{"formula": "monoclinic Ba2LuGaAu2Te6", "sg": "C2/m", "xc": "PET-OMat-S (machine-learned potential)", "atomic volume [Å³/atom]": 31}
{"formula": "tetragonal Zr4RhFe", "sg": "I422", "xc": "DFT-PBEsol", "atomic volume [Å³/atom]": 19}
{"formula": "L11 PtCu", "sg": "R-3m", "case": "-0.5% axial strain in the [11-20] direction", "xc": "EAM (force field)", "atomic volume [Å³/atom]": 13}
{"formula": "CoAg4Al3", "sg": "R3m", "case": "spins ferromagnetic", "xc": "DFT-r2SCAN", "atomic volume [Å³/atom]": 16}
{"formula": "monoclinic Zr2Ag2ZnF14", "sg": "C2/m", "xc": "DFT-PBEsol", "atomic volume [Å³/atom]": 14}
{"formula": "Cd2HgS3", "sg": "P3m1", "xc": "DFT (LDA)", "atomic volume [Å³/atom]": 24}
{"formula": "Ge2C3", "sg": "C2/m", "xc": "DFT-r2SCAN", "atomic volume [Å³/atom]": 11}
{"formula": "cubic Ti2MoRh", "sg": "Pm-3m", "xc": "MACE-MPA-0 (machine-learned potential)", "atomic volume [Å³/atom]": 15}
{"formula": "D023 Pd3In", "case": "under biaxial strain of +1% in the (001) plane", "xc": "DFT-r2SCAN", "atomic volume [Å³/atom]": 16}
{"formula": "orthorhombic NbPdSi", "sg": "Pnma", "case": "under biaxial strain of -1.2% in the (010) plane", "xc": "DFT-HSE06", "atomic volume [Å³/atom]": 15}
{"formula": "trigonal Ni2MoS2Se4", "sg": "P3m1", "xc": "DFT (LDA)", "atomic volume [Å³/atom]": 18}
{"formula": "ZnAl4As4S", "sg": "R3m", "case": "-3.6% biaxial strain in the (0001) plane", "xc": "MACE-MPA-0+D3(BJ) (machine-learned potential)", "atomic volume [Å³/atom]": 21}
{"formula": "Cs-I", "xc": "MACE-MPA-0 (machine-learned potential)", "atomic volume [Å³/atom]": 139, "measured": "volume = 110.45 Å³/atom (5 K, diffraction)"}
{"formula": "tetragonal ThCr2Ge2", "sg": "I4/mmm", "case": "pressurized to 7.5 GPa", "xc": "CHGNet 0.3.0 (machine-learned potential)", "atomic volume [Å³/atom]": 17}
{"formula": "rhombohedral Eu3SnZnTe5", "sg": "R3m", "xc": "DFT-PBEsol", "atomic volume [Å³/atom]": 30}
{"formula": "orthorhombic Si2CSn", "sg": "Ama2", "xc": "DFT-PBEsol", "atomic volume [Å³/atom]": 17}